First-principles data

Cu2InAlSeS3 (P1) by derived from a search for surface states (r2SCAN) (remark: may differ on a face or cut of like energy) → share of the crystal's semilocal gap that the face keeps 100 %
RhCu4 (I4/m) by DFT-r2SCAN → net moment 0.00 μB per atom
ordered ZnTe0.5Se0.5 (R3m), P_Se by a hydrogen-like model (on r2SCAN+rVV10's band mass) (remark: a hydrogen-like estimate) → defect's acceptor level, above the valence-band top 0.06 eV, defect's deepest level, from the nearer band edge 0.06 eV
wolframite nickel(II) tungstate by r2SCAN+rVV10 → bulk modulus 182 GPa [lab value: bulk modulus = 137 GPa (monoclinic wolframite, powder, high-pressure synchrotron XRD)]